DFT results

We ran r2SCAN on Ba2MgF6 [I4/mmm, no. 139] and found that its calculated band gap is 7.63 eV.

We ran r2SCAN on Co2Si [Fm-3m, no. 225] (at the lattice parameters of Ir2Si) and found that its calculated band gap is 0.00 eV. When unstrained Co2Si (Pnma) is measured, the band gap is 0 eV (metallic, no gap).

We ran DD-RSH-CAM on KTl2TaO4 [Cm, no. 8] (-1.5% (001) biaxial strain) and found that its calculated band gap is 4.67 eV.

We ran r2SCAN on MgZn2SSe2 [Cm] (on the lattice of CdZn2SSe2) and found that its calculated band gap is 2.30 eV.

We ran r2SCAN on Zn2GeSiN4 [I-4, no. 82] and found that its calculated band gap is 3.01 eV.

We ran DD-RSH-CAM on Cu2SnBr6 [R-3] (at 4 GPa) and found that its calculated band gap is 2.67 eV.

We ran HSE06 on BaSr2Tl3S3Cl3 [Cm, no. 8] and found that its calculated band gap is 3.45 eV.

We ran B3LYP on Cu2GeSSe2 [Cmc2_1, no. 36] (+2.4% biaxial strain parallel to (010), zero out-of-plane strain) and found that its calculated band gap is 1.02 eV.

When GaAl4P5 [R3m] is calculated with GAM, the calculated band gap is 2.12 eV.

We ran rev-vdW-DF2 on GaS [R-3m, no. 166] (under uniaxial strain of -1% in the [0001] direction) and found that its calculated band gap is 1.30 eV. In experiments on GaS (3-layer polytype, R-3m), the band gap is 2.55 eV (film, room-temperature photoluminescence).

When LaAlPAs [R3m, no. 160] (at the lattice parameters of TlAlPAs) is calculated with HSE06, the calculated band gap is 1.59 eV.

When Sc3Pt2Ga [P4/mmm, no. 123] is calculated with r2SCAN, the calculated band gap is 0.00 eV.

When Ba3Ti2O7 [Fmm2, no. 42] is calculated with RS-DDH+SOC, the calculated band gap is 4.26 eV.

We ran HISS on Zn2GeSiAs4 [I-42m, no. 121] and found that its calculated band gap is 0.77 eV.

When MgS [R3m, no. 160] is calculated with HISS, the calculated band gap is 5.13 eV.

When In2Ga4TeS3Se2 [Cm, no. 8] is calculated with HSE06+D3(BJ), the calculated band gap is 1.99 eV.

When argutite (GeO2) (+5.4% shear deformation between [001] and [100]) is calculated with r2SCAN, the calculated band gap is 2.49 eV. In the lab, unstrained GeO2 (rutile, P42/mnm) shows a band gap of 4.68 eV (10 K, optical absorption).

When Ti2CN4 [P-3m1, no. 164] (at the lattice parameters of Hf2CN4) is calculated with GW (G0W0 from r2SCAN), the calculated band gap is 1.75 eV.

When Sc3Rh3Fe2CoCd3 [Imm2] is calculated with HSE06 (remark: doubtful: it relaxed to a cell whose proportions differ from the given one's by over 8%), the calculated band gap is 0.00 eV.

When Cd5SSe3Te [R3m, no. 160] (P = 8 GPa) is calculated with HSEsol, the calculated band gap is 0.93 eV.

When InGa2P3 [Cmc21] is calculated with HSE06, the calculated band gap is 2.02 eV.

We ran HSE06 on In2Al2PAs3 [P3m1, no. 156] and found that its calculated band gap is 1.27 eV.

We ran PBEsol on wurtzite ZnTe (-2.4% (10-10) biaxial strain) and found that its calculated band gap is 1.26 eV. When ZnTe (P63mc) is measured, the band gap is 2.3 eV (nanostructure, micro-photoluminescence of single nanowires at room temperature).

We ran rVV10 on TiSnPtSe6 [P3m1, no. 156] (+3.6% biaxial strain parallel to (0001), zero out-of-plane strain) and found that its calculated band gap is 0.00 eV.